Computed values

Formula & Symmetry & Method & Equilibrium volume at 300 K (r2SCAN + phonons) [Å³/atom] & observed \\
\hline
niobium telluride Nb$_3$Te$_4$ & P6$_3$/m, hexagonal & r²SCAN, at 300 K with vibrations & 26.73 & volume = 25.69 Å³/atom (diffraction) \\
manganese chromium sulfide MnCr$_2$S$_4$ & C2/m, monoclinic & r²SCAN, at 300 K with vibrations & 17.63 & MnCr2S4 (Fd-3m): volume = 18.45 Å³/atom (diffraction) \\
intermetallic Sr$_6$Mg$_{23}$ & Fm$\bar{3}$m, cubic & r²SCAN, at 300 K with vibrations & 29.06 & volume = 28.60 Å³/atom (diffraction) \\
VO2(B) & C2/m & r²SCAN, at 300 K with vibrations & 11.35 & volume = 11.42 Å³/atom (diffraction) \\
RuTeSe & P213 & r²SCAN+rVV10, at 300 K with vibrations & 19.93 & - \\
Ca$_3$SiO$_5$ & P6$_3$mc, hexagonal & r²SCAN, at 300 K with vibrations & 13.79 & Ca3SiO5 (Cm): volume = 13.36 Å³/atom (diffraction) \\
Ti4GeSi3 & P21/m & r²SCAN, at 300 K with vibrations & 15.18 & - \\
intermetallic Co$_{13}$Ni$_{16}$ & I$\bar{4}$3m, cubic & r²SCAN, at 300 K with vibrations & 10.93 & - \\
Th4Bi3 & I-43d & r²SCAN+rVV10, at 300 K with vibrations & 32.63 & - \\
intermetallic Y$_2$NiZn & Amm2, orthorhombic & r²SCAN, at 300 K with vibrations & 22.01 & - \\
zinc-blende BeTe & - & r²SCAN, at 300 K with vibrations & 22.93 & - \\
nickel zinc silicide Ni$_2$ZnSi$_2$ & P$\bar{3}$m1, trigonal & r²SCAN, at 300 K with vibrations & 12.62 & - \\
Ba3Nb16O23 & Cmmm & r²SCAN, at 300 K with vibrations & 13.11 & - \\
TmMnGe & Pnma & r²SCAN, at 300 K with vibrations & 19.37 & volume = 18.95 Å³/atom (diffraction) \\
LiLuF4 & I41/a & r²SCAN, at 300 K with vibrations & 11.63 & - \\
magnesium copper silicide Mg$_6$Cu$_{16}$Si$_7$ & Fm$\bar{3}$m, cubic & r²SCAN, at 300 K with vibrations & 13.62 & volume = 13.63 Å³/atom (diffraction) \\
double perovskite OsBa$_2$LiO$_6$ & - & r²SCAN, at 300 K with vibrations & 13.58 & volume = 13.31 Å³/atom (diffraction) \\
intermetallic Nb$_2$Pt & P4$_2$/mnm, tetragonal & r²SCAN, at 300 K with vibrations & 17.11 & - \\
nickel germanide Ni$_{19}$Ge$_{12}$ & C2, monoclinic & r²SCAN, at 300 K with vibrations & 12.49 & - \\
intermetallic LiEuSn & P$\bar{6}$m2, hexagonal & r²SCAN, at 300 K with vibrations & 26.97 & - \\
chalcopyrite AlCuTe$_2$ & - & r²SCAN, at 300 K with vibrations & 27.68 & - \\
pyrochlore Mn$_2$Tm$_2$O$_7$ & - & r²SCAN, at 300 K with vibrations & 10.81 & - \\
titanium gallium carbide Ti$_4$GaC$_3$ & P6$_3$/mmc, hexagonal & r²SCAN, at 300 K with vibrations & 12.02 & - \\
ZnCr2O4 & Fd-3m & r²SCAN, at 300 K with vibrations & 10.36 & volume = 10.32 Å³/atom (298 K, diffraction) \\
intermetallic LaYAl$_4$ & F$\bar{4}$3m, cubic & r²SCAN, at 300 K with vibrations & 21.63 & - \\
scandium cadmium nitride Sc$_2$CdN & Pmmn, orthorhombic & r²SCAN, at 300 K with vibrations & 16.90 & - \\
titanium zinc oxide Ti$_3$Zn$_2$O & P4$_1$32, cubic & r²SCAN, at 300 K with vibrations & 13.30 & - \\
G-phase Co$_{16}$Zr$_6$Ge$_7$ & - & r²SCAN, at 300 K with vibrations & 13.51 & - \\
intermetallic Y$_3$Pd$_2$Zn$_9$ & Immm, orthorhombic & r²SCAN, at 300 K with vibrations & 17.70 & - \\
Li2MgSi & P-43m & r²SCAN, at 300 K with vibrations & 16.46 & - \\
intermetallic FePt$_5$ & Cmmm, orthorhombic & r²SCAN, at 300 K with vibrations & 15.03 & - \\
UTcC2 & Pnma & r²SCAN, at 300 K with vibrations & 12.42 & - \\